Simulation summary

MACE-MPA-0+D3(BJ) (machine-learned potential) run on KBiTi2O6 (space group P4mm) finished: enthalpy of formation = -2.65 eV per atom
r²SCAN+D3(BJ) run on Cs3AuI2 (space group I4/mmm, No. 139) finished: hole conductivity effective mass (directional harmonic mean) = 1.294 m0
r²SCAN+rVV10 run on InGa2Sb3 (space group C2221, No. 20) (remark: doubtful: it includes the strain energy of another functional's geometry) finished: enthalpy of formation = -0.19 eV per atom
DFT (r2SCAN) run on CaLa2Se3 (space group P-3m1, No. 164) finished: mean density of states in a window of roughly ±0.2 eV centred on EF = 0.434 states/eV per atom, Drude plasma energy ħω_p averaged over directions = 3.099 eV, ħω_p,ab = 3.652 eV, ωp ∥ c = 1.461 eV, directionally averaged resistivity–mean free path product = 27.00 10⁻¹⁶ Ω m², (ρλ)_ab = 19.85 10⁻¹⁶ Ω m²
DFT (r2SCAN) run on Nb2CrMn (space group Fm-3m, No. 225) finished: frequency of the lowest Γ-point optical mode (negative values denote imaginary frequencies) = 236.6 cm^-1
DFT (r2SCAN) run on TaNbMoRh (space group F-43m, No. 216) finished: intrinsic resistivity at 300 K = 37.8 μΩ cm
DFT (r2SCAN) run on Ti2V3Pd (space group R-3m, No. 166) finished: frequency of the lowest Γ-point optical mode (negative values denote imaginary frequencies) = 157.2 cm^-1
DFT (LDA) run on Ca3GaN (space group Pm-3m, No. 221) finished: frequency of the lowest Γ-point optical mode (negative values denote imaginary frequencies) = 98.62 cm^-1
DFT (r2SCAN) run on SrMgSe2 (space group R-3m, No. 166) finished: enthalpy of formation = -1.86 eV per atom
hybrid DFT (HSE06) run on VMnZn (space group I4mm) finished: enthalpy of formation = 0.48 eV per atom
DD-PBE0 run on Sc2InN3 (space group P-3m1, No. 164), +1% strain applied along the [0001] axis finished: theoretical Eg^dir = 2.801 eV
DFT-PBEsol run on InGa5P3Sb3 (space group P3m1, No. 156) finished: cell volume per atom = 25.1 Å3/atom
TM run on AlB2-type zirconium diboride (space group P6/mmm, No. 191) finished: cell volume per atom = 10.1 Å3/atom; vs observed: volume 10.18 Å³/atom (diffraction)
hybrid DFT (HSE06) run on Cd3BeS2Se2 (space group R3m, No. 160) finished: theoretical electronic band gap = 1.93 eV
DFT-PBEsol run on silicon dioxide (space group Ibam, No. 72), -1.2% strain applied along the [100] axis finished: theoretical electronic band gap = 5.59 eV; vs observed: unstrained SiO2 (quartz, P3121): band gap 9.0 eV (approximate)
DFT (r2SCAN) run on Ga2S2Te (space group I41md) finished: theoretical electronic band gap = 2.47 eV
MACE-MPA-0 (machine-learned potential) run on Ba4SeS2Te (space group Pmmm, No. 47), +1.5% strain applied along the [001] axis finished: E(ε) − E(0) = 1.350 meV atom⁻¹, longitudinal stress in uniaxial tension (+) or compression (−) = 0.772 GPa
PET-MAD-S 1.6 (machine-learned potential) run on Al3GaP2Bi2 (space group C2, No. 5) finished: bulk elastic modulus = 59 GPa
PET-OMat-S (machine-learned potential) run on W2SiGe (space group Cmmm, No. 65) (remark: without LO-TO splitting) finished: maximum zone-center phonon frequency (no LO-TO splitting) = 369 cm^-1
DFT-PBEsol run on MgCdAl4O8 (space group F-43m, No. 216) finished: mean high-frequency relative permittivity = 3.401, directionally averaged long-wavelength refractive index = 1.844, birefringence n∥ − n⊥ relative to the optic axis = 0.000
DFT (r2SCAN) run on beta-germanium(IV) nitride, ε_biax = -1% in the (10-10) plane (remark: without LO-TO splitting) finished: maximum zone-center phonon frequency (no LO-TO splitting) = 932 cm^-1; vs observed: unstrained Ge3N4 (Fd-3m): highest zone-centre phonon 854 cm⁻¹ (polycrystal, Raman)
PET-OMAD-S (machine-learned potential) run on YScSb2 (space group R-3m) finished: bulk elastic modulus = 65 GPa
DFT-PBEsol run on VRh2Ni (space group P4/mmm) finished: cell volume per atom = 12.5 Å3/atom
SOGGA11-X run on yttrium(III) bromide (space group C2/m, No. 12) finished: theoretical electronic band gap = 6.71 eV
vdW-DF3-opt1 run on Al3SbS4Se2 (space group Cm, No. 8) finished: enthalpy of formation = -0.83 eV per atom
MACE-MPA-0 (machine-learned potential) run on LuAlTa2O8 (space group Cmmm, No. 65) finished: Hill shear modulus = 91.38 GPa, Hill-averaged Young's modulus = 235.7 GPa, ν_VRH = 0.290, longitudinal sound velocity vl (polycrystalline) = 6.162 km s⁻¹, transverse wave speed cT in a polycrystalline solid = 3.353 km s⁻¹, elastic Debye temperature θD = 489.4 K
HSEsol+SOC run on strontium lutetium oxide (space group Cmcm, No. 63) finished: theoretical Eg^dir = 4.685 eV
DFT (LDA) run on Na2TlPSe4 (space group I-42m, No. 121) finished: cell volume per atom = 25.8 Å3/atom
TPSSh run on InGeCrF6 (space group P3), -1.5% uniaxial strain along [11-20] finished: theoretical electronic band gap = 3.00 eV
DFT (r2SCAN) run on WC-type ruthenium monoboride, ε_biax = +1% in the (10-10) plane finished: frequency of the lowest Γ-point optical mode (negative values denote imaginary frequencies) = 513.1 cm^-1
DFT-PBEsol run on Li2CuRh3S6 (space group R-3) finished: bulk elastic modulus = 95 GPa
DFT (r2SCAN) run on K2Cu2SeTe (space group P-6m2, No. 187) (remark: without LO-TO splitting) finished: maximum zone-center phonon frequency (no LO-TO splitting) = 213 cm^-1